DFT results

When TlInZnSiTe4 (space group I222) is calculated with BEEF-vdW, the V/N is 33 Å3/atom.
When Ti₅C₂N₃ (space group P-6m2) is calculated with PET-OMat-S (machine-learned potential), the V/N is 10 Å3/atom.
When SiO₂ (space group P6₃22) is calculated with PBEsol, the V/N is 16 Å3/atom. Experimentally, SiO2 (P3121) has a volume of 12.58 Å³/atom (diffraction).
When AgAlSe2 (space group P3m1) (-1.5% uniaxial strain along [1-100]) is calculated with PBE0, the V/N is 21 Å3/atom. Measurements on unstrained AgAlSe2 (I-42d) find a volume of 23.83 Å³/atom (diffraction).
When YZnSn2 (space group P4/nmm) (+0.5% biaxial strain in the (001) plane) is calculated with PBEsol, the V/N is 23 Å3/atom.
When BaLaS2F (space group P4/nmm) is calculated with PBEsol, the V/N is 25 Å3/atom.
We ran PET-OMat-S (machine-learned potential) on β-SrSi2 (space group I41/amd) and found that its V/N is 23 Å3/atom. As measured, it has a volume of 22.63 Å³/atom (diffraction).
When Ge13C (space group I-4m2) (-2% biaxial strain in the (001) plane) is calculated with HISS, the V/N is 20 Å3/atom.
We ran HSE06 on wurtz-kesterite Cu₂ZnSiS₄ (+2% uniaxial strain along [100]) and found that its V/N is 19 Å3/atom. As measured, unstrained Cu2ZnSiS4 (Pmn21) has a volume of 18.26 Å³/atom (296 K, diffraction).
We ran r2SCAN on Sr2CdSi (space group Amm2) and found that its V/N is 32 Å3/atom.
When InAl₆P₇ (space group Imm2) is calculated with GFN1-xTB (tight binding), the V/N is 22 Å3/atom.
We ran MACE-MPA-0+D3(BJ) (machine-learned potential) on Cd₆SeTe₅ (space group R3) and found that its V/N is 34 Å3/atom.
When Ti₂ZnN MAX phase is calculated with AM05, the V/N is 13 Å3/atom.
We ran PBEsol on Be₂Zn₂Te₃Se (space group Pm) and found that its V/N is 23 Å3/atom.
We ran r2SCAN+SOC on Ca₂N₂S (space group C2/c) and found that its V/N is 17 Å3/atom.
We ran r2SCAN+SOC on ordered K₀.₂Na₀.₈F (space group R-3m) and found that its V/N is 13 Å3/atom.
When ordered In₀.₅Ga₀.₅P (space group R-3m) is calculated with GFN1-xTB (tight binding), the V/N is 25 Å3/atom.
We ran EDIP (force field) on 2H-SiC and found that its V/N is 10 Å3/atom. In the lab, it shows a volume of 10.34 Å³/atom (diffraction).
We ran MACE-MPA-0 (machine-learned potential) on BaSrMgAs₂ (space group Cmc2₁) (at 2 GPa) and found that its V/N is 29 Å3/atom.
When Sn₂As₂Te₅ (space group P-3m1) (-2% biaxial strain in the (0001) plane) is calculated with r2SCAN+rVV10, the V/N is 29 Å3/atom.
When SrRh₃Ga₂ (space group P6/mmm) is calculated with SCAN+rVV10, the V/N is 17 Å3/atom.
When Ba₂Ta₂O₇ (space group Imma) is calculated with PBEsol, the V/N is 15 Å3/atom.
When Sr2Y2AgAuSe2Te4 (space group Amm2) is calculated with r2SCAN+D3(BJ)-ATM, the V/N is 28 Å3/atom.
We ran BLYP on V₂CGe (space group R3m) and found that its V/N is 12 Å3/atom.
When ordered Pb₂Si₀.₅Ge₂.₅ (space group Cm) is calculated with LDA, the V/N is 27 Å3/atom.
When 2H-TaSe₂ (-0.8% uniaxial strain along [1-100]) is calculated with rVV10, the V/N is 23 Å3/atom. Experiment gives unstrained TaSe2 (P63/mmc) a volume of 21.58 Å³/atom (diffraction).
We ran HSE06 on BaTiTa₂O₈ (space group C2/m) and found that its V/N is 17 Å3/atom.
When HfSc₃Ta₄Ga₄ (space group I4mm) (-1.5% uniaxial strain along [100]) is calculated with PBEsol, the V/N is 19 Å3/atom.
We ran r2SCAN on InAl3N4 (space group P3m1) (at 4 GPa) and found that its V/N is 11 Å3/atom.
When Sr3TaVO8 (space group R3m) is calculated with PBEsol, the V/N is 15 Å3/atom.
When Sc₂InGaO₆ (space group P-3m1) (-1% uniaxial strain along [0001]) is calculated with HSE06, the V/N is 12 Å3/atom.
We ran r2SCAN on Sc₆Tl₂InS₃ (space group C2/m) and found that its V/N is 21 Å3/atom.